* Pb2HgZnTe4 (Pmm2): N12 (remark: doubtful: the gap is so narrow that the bands may be crossed or inverted) calculated smallest direct gap 0.120 eV
* TiIrBi (F-43m), in the unit cell of TiCoBi: TPSSh calculated smallest direct gap 2.330 eV
* HIrS2 (P3m1): TASK calculated smallest direct gap 2.356 eV
* chalcopyrite CuInTe2, -1.5% biaxial strain parallel to (110): hybrid DFT (HSE06) calculated smallest direct gap 1.032 eV, energy relative to the unstrained cell 3.872 meV/atom, mean in-plane stress, positive in tension -1.359 GPa; vs measured: unstrained CuInTe2 (chalcopyrite, I-42d): band gap = 0.96 eV (300 K)
* Te (P3121), +1% strain applied along the [0001] axis: QSGW calculated smallest direct gap 1.097 eV; vs measured: unstrained Te (P3121): band gap = 0.33 eV
* TiZr2Se3S3 (P1), in the unit cell of HfZr2Se3S3: HSE06+D3(BJ) calculated smallest direct gap 1.365 eV
* chalcopyrite AgAlS2 (I-42d), +1% uniaxial strain along [001]: vdW-DF-C09 calculated smallest direct gap 2.056 eV; vs measured: unstrained AgAlS2 (I-42d): band gap = 3.13 eV (single crystal, room-temperature gap)
* LuVN2 (P63/mmc), in the unit cell of LuNbN2: rev-vdW-DF2 (remark: doubtful: the gap is so narrow that the bands may be crossed or inverted) calculated smallest direct gap 0.249 eV
* YScInN3 (I4mm), +1.6% biaxial strain in the (001) plane: DSH calculated smallest direct gap 1.960 eV
* ScAlN2 (I41/amd), at 12 GPa: hybrid DFT (HSE06) calculated smallest direct gap 2.153 eV
* InAl3P2As2 (P-4m2), +2% strain applied along the [110] axis: GLLB-SC calculated smallest direct gap 2.300 eV
* SnGeSeTe (P4mm), at a pressure of 3 GPa: DFT (r2SCAN) (remark: doubtful: the gap is so narrow that the bands may be crossed or inverted) calculated smallest direct gap 0.071 eV
* cristobalite-type BAsO4, -1.2% biaxial strain parallel to (110): RS-DDH calculated smallest direct gap 8.602 eV
* POF (P21): HSE06+D3(BJ) calculated smallest direct gap 5.386 eV
* LiInTe2 (P-3m1): hybrid DFT (HSE06) calculated smallest direct gap 1.497 eV; vs measured: LiInTe2 (chalcopyrite, I-42d): band gap = 1.46 eV
* Al6As5Sb (C222), at 2 GPa: TASK calculated smallest direct gap 2.154 eV
* ZnTe, strained +0.75% in shear between [110] and [001]: DFT (PBEsol) calculated smallest direct gap 1.210 eV; vs measured: unstrained ZnTe (F-43m): band gap = 2.26 eV
* SnGeSi (P3m1), -2% biaxial strain in the (0001) plane: DFT (r2SCAN) (remark: doubtful: the gap is so narrow that the bands may be crossed or inverted) calculated smallest direct gap 0.015 eV
* InGaAl2N4 (R-3m), at a pressure of 10 GPa: hybrid DFT (HSE06) calculated smallest direct gap 4.142 eV
* Sc5Ga3N8 (Pmmm), in the unit cell of Sc5In3N8: evGW@r²SCAN calculated smallest direct gap 1.897 eV
* GeS2 (I-42d), +2.4% biaxial strain in the (110) plane: rev-vdW-DF2 (remark: doubtful: it relaxed to a cell whose proportions differ from the given one's by over 8%) calculated smallest direct gap 2.187 eV
* CdMgO2 (P4/mmm): DFT (LDA) calculated smallest direct gap 2.357 eV
* NaAlAsH (P63mc), on the lattice of NaAlPH: DFT (r2SCAN) calculated smallest direct gap 3.396 eV
* InAl3P2Sb2 (Cm), strained +0.75% in shear between [010] and [001]: DSH calculated smallest direct gap 1.385 eV